Simulation summary

SrRbCsS2O8 [R3m] / DFT (r2SCAN) / V/N 15.9 Å³ per atom
Ge7S5SeTe [R3m] / PBE0 (remark: doubtful: it relaxed to a cell whose proportions differ from the given one's by over 8%) / V/N 22.5 Å³ per atom
Y2SbTe [P4/mmm] / PET-OMAD-S (machine-learned potential) / V/N 28.2 Å³ per atom
InZr4SiN2 [P-6m2] / vdW-DF3-opt2 / V/N 16.4 Å³ per atom
Cu5Co4 [I4/mmm] / EAM (force field) / V/N 11.5 Å³ per atom
K2YBiSe2S2 [P2/m] / PET-OMat-S (machine-learned potential) / V/N 28.8 Å³ per atom
In5AlN3P3 [P3m1] / PET-OMat-S (machine-learned potential) / V/N 20.0 Å³ per atom
MgScRbBr6 [P312] / TM / V/N 34.3 Å³ per atom
Si3GeSn2 [I-4m2], +3% biaxial strain in the (001) plane / GFN1-xTB (tight binding) / V/N 26.3 Å³ per atom
RhTaGe [F-43m] / PET-OMat-S (machine-learned potential) / V/N 17.8 Å³ per atom
SnTi2 [P63/mmc] / vdW-DF3-opt2 / V/N 18.0 Å³ per atom; vs expt.: volume = 17.81 Å³/atom (diffraction)
Ir3Cr [R-3m] / DFT (r2SCAN) / V/N 13.8 Å³ per atom
Hg3Mg2Se3Te2 [R3m], +3% biaxial strain in the (0001) plane / hybrid DFT (HSE06) / V/N 31.8 Å³ per atom
Nb2MgO2F8 [C2/m] / LDA+U / V/N 14.5 Å³ per atom
B11 AgTi, +2.4% uniaxial strain along [110] / HISS / V/N 17.3 Å³ per atom; vs expt.: unstrained AgTi (P4/mmm): volume = 17.17 Å³/atom (diffraction)
Cu4IrNb [F-43m] / MACE-MPA-0 (machine-learned potential) / V/N 12.9 Å³ per atom
Ga5CuY [P4/mmm] / SevenNet-l3i5 (machine-learned potential) / V/N 18.2 Å³ per atom
Ni2PtPdGeSi [P4mm] / DFT (r2SCAN) / V/N 13.1 Å³ per atom
Ag4CsRbP2 [I-4m2] / AM05 / V/N 32.0 Å³ per atom
SnHfS2Te2 [P3m1], +3% uniaxial strain along [11-20] / rVV10 / V/N 28.3 Å³ per atom
dizinc stannate (Zn2SnO4) [I-42d] / DFT (r2SCAN) / V/N 12.7 Å³ per atom
Pt3Na2Te4 [Fmmm] / PET-MAD-S 1.6 (machine-learned potential) / V/N 26.7 Å³ per atom
RbCs3Br8 [Cm] / DFT (r2SCAN) / V/N 45.6 Å³ per atom
KNO2 [C2] / SevenNet-0+D3(BJ) (machine-learned potential) / V/N 18.8 Å³ per atom; vs expt.: KNO2 (Cm): volume = 18.41 Å³/atom (diffraction)